Calculated properties

Q: What does HSE06@PBE give for monoclinic C2 N2 Se2 Sr1 (C2/c) (-2.4% axial strain in the [001] direction)?
A: The calculated bandgap energy is 4.25 eV.

Q: What does HSE06@PBE give for Zn2SSe (P63mc)?
A: The calculated bandgap energy is 2.63 eV.

Task: estimate the HSE06@PBE result for monoclinic Cd1 O3 Zn2 (Cm) (-1.5% axial strain in the [100] direction).
Answer: calculated bandgap energy 1.79 eV

Task: estimate the DFT (PBEsol) result for monoclinic iridium ditelluride (C2/m) (-1% (001) biaxial strain).
Answer: calculated bandgap energy 0.00 eV
Experiment gives unstrained IrTe2 (C2/m) a band gap of 0 eV (a metal, no gap).

Q: What does hybrid DFT (HSE06) give for trigonal Al1 As2 Ga1 (P3m1)?
A: The calculated bandgap energy is 1.39 eV.

Q: What does DFT (r2SCAN) give for rhombohedral C1 Fe2 O1 (R-3m) (nonmagnetic calculation)?
A: The calculated bandgap energy is 0.00 eV.

Q: What does hybrid DFT (HSE06) give for GeBi3SbSe7 (P3m1)?
A: The calculated bandgap energy is 0.72 eV.

Q: What does HSE06@PBE give for tetragonal Cl1 Cs1 H1 K1 (P4mm) (+1.2% axial strain in the [001] direction)?
A: The calculated bandgap energy is 3.95 eV.

Task: estimate the HSEsol result for a 2D sheet of Hf2 Se1 Te3 (remark: doubtful: the step to a band edge, which was taken from another method's bands, may not hold here).
Answer: calculated bandgap energy 0.15 eV

Q: What does DFT (PBEsol) give for Ta3Nb3Ge2 (R32)?
A: The calculated bandgap energy is 0.00 eV.

Q: What does HSEsol give for rhombohedral Al1 Ga2 In2 P5 (R3m)?
A: The calculated bandgap energy is 1.57 eV.

Task: estimate the HSE06@PBE result for orthorhombic O6 Pb2 Sn1 Zr1 (Pmm2) (+1.5% axial strain in the [100] direction) (remark: doubtful: the k-points may have missed a band edge, or a crossing of bands).
Answer: calculated bandgap energy 3.88 eV